Calculations on NbSSe (R3m) with PBE+D3(BJ) yield a heat of formation of -1.0 eV atom⁻¹. Calculations on osbornite (NTi) (at p = 12 GPa) with PBE yield a N(E<sub>F</sub>) of 0.408 states/eV per atom and an average band velocity magnitude at E<sub>F</sub> of 7.323 10⁵ m/s. With MACE-MPA-0+D3(BJ) (machine-learned potential), we obtain for gray selenium (Se) (-1.2% biaxial strain parallel to (0001)) (remark: doubtful: it relaxed to a cell whose proportions differ from the given one's by over 8%) a lowest zone-centre optic mode frequency (negative when imaginary) of 85.83 1/cm. Calculations on CMo<sub>2</sub>N<sub>2</sub>Nb (P3m1) (+3% shear, axes [0001] and [11-20]) with MACE-MPA-0 (machine-learned potential) yield a total energy per atom referenced to zero strain of 2.699 meV per atom and a σ<sub>shear</sub> of 2.725 GPa. Experimentally, NaO2Sc (R-3m) has a volume of 11.77 Å³/atom (diffraction). Calculations on O3-NaO<sub>2</sub>Sc (R-3m) with rev-vdW-DF2 yield an average volume per atom of 12 Å³/atom. With PBEsol, we obtain for Fe<sub>2</sub>PdPt (C2/m) an electronic density of states near the Fermi level (within about 0.2 eV) of 0.822 states/eV per atom, an average band velocity magnitude at E<sub>F</sub> of 3.536 10⁵ m/s, a near-E<sub>F</sub> spin polarization of -58.55 % and a largest on-site spin moment of 2.847 μ_B. With LDA, we obtain for MoCo2 (Fd-3m) (-0.75% uniaxial strain along [001]) (remark: doubtful) an average volume per atom of 11 Å³/atom. With PBE, we obtain for C<sub>6</sub>Si<sub>5</sub>Sn (P3m1) (+2.25% biaxial strain parallel to (0001)) (remark: doubtful) a total energy per atom referenced to zero strain of 16.99 meV per atom.